DFT results

[GW (G0W0@HSE06)] Rb2LiSb in F-43m: calculated smallest direct gap = 1.900 eV
[DFT (r2SCAN)] Sr4S3Se in No. 221: calculated smallest direct gap = 2.831 eV
[DFT-LDA] Ba2LaAsO6 in No. 225: calculated smallest direct gap = 3.827 eV
[hybrid DFT (HSE06)] Ge2N2O in No. 36, (001) plane strained biaxially by +0.8%: calculated smallest direct gap = 4.475 eV
[hybrid DFT (HSE06)] MgS in R3m: calculated smallest direct gap = 4.542 eV
[HSEsol] TiGeO4 in No. 119, (001) plane strained biaxially by -1.2%: calculated smallest direct gap = 4.241 eV
[hybrid DFT (HSE06)] wolframite-type InVO4, (100) plane strained biaxially by +1.5%, remaining dimensions unchanged: calculated smallest direct gap = 2.952 eV
[TM] Be3N2 in P63/mmc, +1.2% biaxial strain in the (0001) plane: calculated smallest direct gap = 4.677 eV [lab value: Be3N2 (Ia-3): band gap = 3.8 eV (film, ellipsometry)]
[DFT (PBEsol)] SrTiO3 in No. 11, uniaxial strain ∥ [001]: -3%: calculated smallest direct gap = 4.180 eV [lab value: unstrained SrTiO3 (cubic perovskite): smallest direct gap = 3.75 eV (Γ-Γ)]
[hybrid DFT (HSE06)] Sr2WCO6 in No. 2: calculated smallest direct gap = 2.671 eV, shear modulus (Hill average) = 46.59 GPa, Young's modulus (Hill average) = 125.8 GPa, Poisson's ratio (Hill average) = 0.350, longitudinal speed of sound in a polycrystal = 5.591 km/s, transverse speed of sound in a polycrystal = 2.685 km/s
[B1WC] AsAt3 in No. 148, at 3 gigapascals: calculated smallest direct gap = 2.121 eV
[PBE0-1/3] SrSnWO6 in No. 149: calculated smallest direct gap = 5.838 eV, shear modulus (Hill average) = 44.50 GPa, Young's modulus (Hill average) = 116.2 GPa, elastic constant C11 = 233.4 GPa, elastic constant C12 = 120.8 GPa, elastic constant C13 = 51.70 GPa
[AK13] MgAg2SiSe4 in No. 82: calculated smallest direct gap = 2.536 eV
[DD-RSH-CAM] KSnHI2 in No. 11, in the KSnFI2 lattice: calculated smallest direct gap = 3.649 eV
[hybrid DFT (HSE06)] SrPbWMoO8 in No. 82: calculated smallest direct gap = 4.811 eV
[vdW-DF3-opt1] Ga2Al3Sb5 in No. 119: calculated smallest direct gap = 0.623 eV